GFN1-xTB (tight binding) predicts that SiGe (Pmma) (-2.4% uniaxial strain along [001], other dimensions held) (remark: without LO-TO splitting) has a highest zone-center phonon of 455 cm⁻¹. When Si0.5Ge0.5 (diamond-type random alloy, Fd-3m) is measured, the highest zone-centre phonon is 490 cm⁻¹ (film, 300 K, Raman scattering).